formula  symmetry  case  functional  remark  result  expt.
Cs₆RbKAg₄P₄  Cm  -  GGA-PBEsol  -  orientationally averaged effective hole mass (harmonic average) 1.332 m_0  -
NiCo₂Sn₂  Pmma  -  PET-OMat-S (machine-learned potential)  -  G_Hill 61.51 GPa; VRH-averaged elastic modulus E 160.8 GPa; Poisson's ratio (Voigt–Reuss–Hill average) 0.307; longitudinal wave velocity of the polycrystalline aggregate 4.947 km s⁻¹; polycrystalline shear wave velocity 2.608 km s⁻¹; Debye temperature ΘD from the average sound velocity 350.4 K  -
Li₆PO₅I  F-43m  (001) plane strained biaxially by +3%  GW (G0W0@HSE06)  -  theoretical Eg (direct) 8.086 eV  -
Y₂N₃  P-3m1  -  r²SCAN  -  density of states within about 0.2 eV of the Fermi energy 1.221 states/eV per atom  -
ordered Ti₀.₁₂₅Zr₀.₈₇₅  Immm  at the lattice parameters of ScZr₇  GGA-PBEsol  -  density of states within about 0.2 eV of the Fermi energy 1.179 states/eV per atom  -
TiCr5Ga2  P-4m2  +1.5% uniaxial strain along [100]  PET-OMat-S (machine-learned potential)  -  mean atomic volume 12.9 Å³/atom  -
TaWNb₂S₈  P3m1  -  rVV10  -  lowest ω_opt(Γ) (< 0 if imaginary) 13.99 cm⁻¹  -
SnPt₃S₈  C2/m  (100) plane strained biaxially by +2.4%  rev-vdW-DF2  -  E(ε) − E(0) 12.03 meV per atom; average in-plane stress (σxx + σyy)/2 (tensile > 0) 4.122 GPa  -
Ba₂CuFeO₃S  P4/nmm  (100)-plane biaxial strain: -3.6%, cell clamped out of plane  LDA  -  density of states within about 0.4 eV of the Fermi energy 0.385 states/eV per atom; spin polarization around the Fermi energy -62.24 %; largest local magnetic moment (spin contribution) 3.321 μ_B  -
Al₅BNP₃As₂  Pm  -  GGA-PBEsol  -  formation energy -0.39 eV per atom  -
BN  P-6m2  uniaxially strained by +2% along [1-100]  r2SCAN+rVV10  -  cell parameter a 2.537 Å; cell parameter along the c axis 6.453 Å; density 2.319 g cm⁻³; mean nearest-neighbour (NN) spacing 1.450 Å; d_min(N–first shell) 1.450 Å; largest N–ligand distance in the first coordination shell 1.467 Å  unstrained BN (cubic, zinc blende, F-43m): density = 3.4863 g/cm³ (X-ray diffraction); unstrained BN (α-BN, graphite type, P-6m2): a = 2.504, c = 6.674 Å
HfSn₂PtS₈  P3m1  (0001)-plane biaxial strain: +3.6%, cell clamped out of plane  r2SCAN+rVV10  -  mean nearest-neighbour (NN) spacing 2.552 Å; d_min(Sn–first shell) 2.598 Å; largest Sn–ligand distance in the first coordination shell 2.599 Å  -
Pd₂Si₃  P-4c2  -  optB88-vdW  -  theoretical bandgap energy 0.00 eV  -
C₁₀H₈I₂N₂Pt  C2/c  under an applied pressure of 1.5 GPa  r2SCAN+D3(BJ)-ATM  doubtful  orientationally averaged effective hole mass (harmonic average) 2.351 m_0  -
A15 Nb₃Au  -  uniaxially strained by +1.5% along [001]  optB88-vdW  -  density of states within about 0.2 eV of the Fermi energy 1.468 states/eV per atom  -
ordered GaTe₀.₅Se₀.₅  P6₃mc  -  LDA  -  CBM effective mass 0.10 m_0  -
FeSi₂C₆P₆  P-31m  -  rVV10  -  CBM effective mass 0.45 m_0  -
SiGe₅  P2₁/m  -  GGA-PBEsol  doubtful: the gap is so narrow that the bands may be inverted  CBM effective mass 0.10 m_0  -
Cl  Cmce  uniaxially strained by +2.25% along [100]  HSE06+D3  -  cell parameter a 6.891 Å; length of lattice vector b 4.405 Å; cell parameter along the c axis 8.435 Å; density 1.839 g cm⁻³; mean nearest-neighbour (NN) spacing 1.971 Å; d_min(Cl–first shell) 1.971 Å  Cl (Cmce): a = 6.29, b = 4.5, c = 8.21 Å (diffraction, on the paper's own axes); unstrained Cl2 (solid, Cmce): density = 2030 kg/m³, or 2.03 g/cm³ (solid at low temperature)
MoRe₂B₄  Immm  -  GGA-PBEsol  -  density of states within about 0.2 eV of the Fermi energy 0.538 states/eV per atom  -
NiAs-type BaO  P63/mmc  -  rigid-ion Morse (force field)  -  mean atomic volume 20.9 Å³/atom  -
C₁₅H₁₅N₃O₂  P-1  -  HSE06+D3(BJ)  doubtful  CBM effective mass 4.53 m_0  -
La₂Pd₂AlInGa₄  Pmm2  -  HSE  without LO-TO splitting  highest optical phonon frequency at Γ 293 cm⁻¹  -
Zr2RuSi3  P63/mmc  -  HSE  -  incompressibility 189 GPa  -
Na₂ZnBr₄  Cmmm  (001)-plane biaxial strain: +2%, cell clamped out of plane  HSE  -  CBM effective mass 0.38 m_0  -
Ca2Hg6S5Se3  P3m1  -  PET-OMat-S+D3(BJ) (machine-learned potential)  -  mean atomic volume 28.3 Å³/atom  -
Co4AgAl5  P4/mmm  -  r²SCAN  -  incompressibility 156 GPa  -
GaSb  Pa-3  +0.8% biaxial strain in the (111) plane  GGA-PBEsol  -  mean atomic volume 26.3 Å³/atom  -
ordered Si₀.₁₂₅Ge₀.₈₇₅  P-4m2  under an applied pressure of 1.5 GPa  rSCAN  -  theoretical bandgap energy 0.56 eV  -
RbLi₂BrCl₂  Immm  uniaxially strained by -0.8% along [010]  r²SCAN  -  theoretical Eg (direct) 5.671 eV  -
HfSn3S7Se  R3m  -  M06-2X  -  theoretical Eg (direct) 4.079 eV  -
C₄H₁₁NO₂  P2₁/c  -  HSE06+D3(BJ)  -  theoretical bandgap energy 6.85 eV  -